{"compound": "TiS2", "space_group": "P63mc", "system": "+1.6% biaxial strain in the (0001) plane", "experiment": "unstrained TiS2 (C2/m): volume = 39.12 Å³/atom (diffraction)", "method": "rVV10", "V/N [Å^3/atom]": 20.4}
{"compound": "Pb4MgS3Se2", "space_group": "I4mm", "method": "optB88-vdW", "V/N [Å^3/atom]": 27.7}
{"compound": "Mg2Sn2Se3Te", "space_group": "Cm", "method": "PET-OMat-S (machine-learned potential)", "V/N [Å^3/atom]": 26.2}
{"compound": "K2NiF4-type Sr2VO4", "experiment": "volume = 13.22 Å³/atom (diffraction)", "method": "r²SCAN", "V/N [Å^3/atom]": 13.1}
{"compound": "Sc3Pt2Al", "space_group": "Immm", "system": "-1% biaxial strain in the (001) plane", "method": "GGA-PBEsol", "V/N [Å^3/atom]": 18.3}
{"compound": "monoclinic ordered CdS0.75Te0.25", "space_group": "#8", "system": "uniaxial strain ∥ [100]: -0.5%", "method": "N12", "V/N [Å^3/atom]": 27.0}
{"compound": "B2 RhIn", "experiment": "volume = 16.32 Å³/atom (diffraction)", "method": "optB88-vdW", "V/N [Å^3/atom]": 17.2}
{"compound": "defect chalcopyrite CdIn2Te4", "space_group": "I-4", "system": "at 4 GPa", "experiment": "CdIn2Te4 (I-4) at ambient pressure: volume = 34.10 Å³/atom (diffraction)", "method": "vdW-DF3-opt2", "V/N [Å^3/atom]": 31.6}
{"compound": "NbSb2", "space_group": "Immm", "experiment": "NbSb2 (C2/m): volume = 22.35 Å³/atom (diffraction)", "method": "r²SCAN", "V/N [Å^3/atom]": 24.5}
{"compound": "TiNi2Al", "space_group": "Fm-3m", "method": "SOGGA", "V/N [Å^3/atom]": 12.3}
{"compound": "tetragonal lead titanate", "space_group": "#99", "system": "uniaxial strain ∥ [100]: +2%", "experiment": "unstrained PbTiO3 (P4mm): volume = 12.62 Å³/atom (298 K, diffraction)", "method": "PET-OMAD-S (machine-learned potential)", "V/N [Å^3/atom]": 12.6}
{"compound": "rhombohedral Sc2InGaN4", "space_group": "#160", "method": "GGA-PBEsol", "V/N [Å^3/atom]": 11.1}
{"compound": "Ca2Nb2O7", "space_group": "C2/m", "experiment": "Ca2Nb2O7 (Pna21): volume = 12.73 Å³/atom (293 K, diffraction)", "method": "GGA-PBEsol", "V/N [Å^3/atom]": 15.8}
{"compound": "orthorhombic Zn3HgSSe2Te", "space_group": "#25", "method": "HSE06", "V/N [Å^3/atom]": 25.2}
{"compound": "trigonal InB2P2Sb", "space_group": "#156", "method": "HISS", "V/N [Å^3/atom]": 17.9}
{"compound": "LuTeCl", "space_group": "P4/nmm", "method": "GGA-PBEsol", "V/N [Å^3/atom]": 23.4}
{"compound": "tetragonal YCo2P2", "space_group": "#139", "system": "(100) in-plane biaxial strain of -2.4%", "method": "r²SCAN", "V/N [Å^3/atom]": 13.3}
{"compound": "C15 NbCo2", "space_group": "Fd-3m", "system": "+3% uniaxial strain along [111]", "experiment": "unstrained NbCo2 (Fd-3m): volume = 12.95 Å³/atom (diffraction)", "method": "LDA", "V/N [Å^3/atom]": 12.2}
{"compound": "tetragonal AgCuGa4", "space_group": "#123", "method": "r²SCAN", "V/N [Å^3/atom]": 17.4}
{"compound": "tetragonal LaPtGe2Sn", "space_group": "#107", "method": "r2SCAN-L", "V/N [Å^3/atom]": 22.4}
{"compound": "rhombohedral TiNbP2", "space_group": "#160", "method": "SCAN", "V/N [Å^3/atom]": 15.7}
{"compound": "monoclinic Ca2Si3", "space_group": "#12", "method": "r²SCAN", "V/N [Å^3/atom]": 23.2}
{"compound": "CaRu2S4O2", "space_group": "C2", "method": "GGA-PBEsol", "V/N [Å^3/atom]": 16.2}
{"compound": "tetragonal ZrScPd4Zn6", "space_group": "#107", "method": "HSE06", "V/N [Å^3/atom]": 15.8}